First-principles data

arsenopyrite-type FeSbS by DFT-r2SCAN -> energy of formation -0.25 eV per atom
Li₂TiAgB₄ [P-6m2] by r2SCAN+rVV10 -> volume 10.6 Å³ per atom
CeCdN₂ [R-3m] by DFT-r2SCAN -> net moment 0.00 μB per atom
Li2ZnCl4 [I-42m] by DFT-r2SCAN -> electronic permittivity 2.61
CrO₃ [Ama2] by G0W0 with the Bethe-Salpeter equation (from r2SCAN) -> calculated optical gap by G0W0 and the Bethe-Salpeter equation 2.39 eV, energy of the lowest direct exciton by G0W0 and the Bethe-Salpeter equation 2.47 eV, calculated binding energy of the exciton that the optical gap counts 1.55 eV [measured: optical gap = 2.0 eV (crystalline)]
Cd₂ZnTe₃ [Imm2] by r2SCAN+rVV10 -> calculated Kane energy of the transition across the least direct gap 4.10 eV, calculated height of the onset of absorption above the band gap 0.10 eV
La₄O₅Cl₂ [R-3m] by r2SCAN+D4 -> static permittivity 14.3
BaMg2PbSn [P4/nmm] by r2SCAN+rVV10 -> density 5.79 g/cm³, energy above competing phases 24 meV/atom, cohesive energy 3.02 eV/atom, states at Fermi level 0.22 per eV per atom
LiPt2Cu [P63/mmc] by DFT-r2SCAN -> energy of formation -0.39 eV per atom
KSbTe [P4/nmm] by r2SCAN+rVV10 -> volume 35.6 Å³ per atom
Na3YCl6 [R-3] by r2SCAN+rVV10 -> energy of formation -2.36 eV per atom
Na₂WO₄ [C2/c] by DFT-r2SCAN -> volume 12.5 Å³ per atom [measured: Na2WO4 (Fd-3m): volume = 13.59 Å³/atom (298 K, diffraction)]